Computed values

* Sn4Co in #68: DFT-r2SCAN (remark: the magnetic order is undecided) largest atomic moment 0.50 μB, magnetisation 0.00 T, size of the spin polarisation at Fermi level 0.00 %, lead of parallel spins over the best other order -2 meV per magnetic atom
* Cu7Rh in #225: DFT-r2SCAN net magnetic moment 0.00 μB/atom
* MnPd3Ge2 in Pnma, (001) surface: DFT-r2SCAN work function 4.87 eV
* SnMgAsP in #24: the study of doping limits (r2SCAN, against HSE06's band edges) n-type doping limit below the conduction-band bottom -0.071 eV, p-type doping limit above the valence-band top 0.54 eV
* Sr16Co7GeTe8O48 in P-1: r2SCAN+U (remark: the magnetic order is undecided) largest atomic moment 2.62 μB, magnetisation 0.03 T, lead of parallel spins over the best other order -12 meV per magnetic atom
* MoNb2Ti in #225: DFT-r2SCAN density 8.03 g/cm³, energy above competing phases 51 meV/atom, cohesive energy 5.82 eV/atom, states at Fermi level 1.05 per eV per atom
* In4PbTe7 in #31: the study of doping limits (r2SCAN, against HSE06's band edges) n-type doping limit below the conduction-band bottom 0.55 eV
* Pd6MnNb in #123: DFT-r2SCAN surface energy of the lowest termination of the easiest face 1.55 J/m², work function of the lowest termination of the easiest face 4.37 eV
* Ba5Ge2N6 in #15, Mo substitutional on Ge: the study of a defect (r2SCAN, against HSE06's band edges, with one trapped carrier's self-interaction removed) defect's formation energy in mid-gap, under the growth that favours it 0.33 eV, defect's formation energy in mid-gap on its cheapest site, under the growth that favours it 0.33 eV
* Al8Mn4Th in #139: DFT-r2SCAN largest atomic moment 2.93 μB, magnetisation 0.00 T, size of the spin polarisation at Fermi level 0.00 %, lead of parallel spins over the best other order -8 meV per magnetic atom
* thallium monosulfide in #166, (10-11) slab: DFT-r2SCAN surface energy 0.24 J/m2
* CuBaSiTe3 in #7: an optimally tuned hybrid (PBE-based) tuned share of exact exchange at short range 33.1 %, spread of the Wannier function that it's tuned on 3.49 Å²
* NbBi3La12O28 in #10, spin polarization neglected: r2SCANh formation energy -3.10 eV/atom
* NiNbO4 in C2/m: DFT-r2SCAN formation energy -2.08 eV/atom
* β-silver orthovanadate: r2SCAN+rVV10 formation energy -1.23 eV/atom
* Sr3Sn5 in Cmcm, interstitial Fe: DFT-r2SCAN volume that one added Fe atom takes up 27.8 Å³, change of the cell's net moment with one Fe atom added 2.21 μB
* Mn2Ag3LiO6 in #12, (13-1) slab: r2SCAN+U adsorption energy of H2O on a metal or metalloid ion -0.85 eV, adsorption energy of NH3 on a metal or metalloid ion -1.07 eV, adsorption energy of H2O on a metal or metalloid ion less that of NH3 0.22 eV
* TiZr3Sr4O12 in #2: the study of doping limits (r2SCAN, against HSE06's band edges) n-type doping limit below the conduction-band bottom -0.64 eV, p-type doping limit above the valence-band top 1.37 eV
* ZrTi3C2 in P-3m1: DFT-r2SCAN volume 14.4 Å³/atom
* GaZn3O3N in #156: the study of doping limits (r2SCAN, against HSE06's band edges) p-type doping limit above the valence-band top 2.29 eV, n-type doping limit below the conduction-band bottom -0.80 eV
* cadmium orthogermanate in #62: HSE06 with spin-orbit coupling where it matters, at 300 K density-of-states mass of the electrons in HSE06 0.31 mₑ
* SrZnC2O6 in #148, start: r²SCAN: G0W0@r2SCAN least direct gap by G0W0 from r2SCAN 8.30 eV, excess of the least direct gap over the band gap by G0W0 from r2SCAN 0.80 eV
* La4Ti3O12 in R-3: r2SCAN0 calculated band gap 5.73 eV; vs observed: optical gap = 3.9 eV (at an unstated temperature, from a diffuse-reflectance Tauc plot, on a powder)
* Hf15PtC8N8 in P1: DFT-PBEsol formation energy -1.33 eV/atom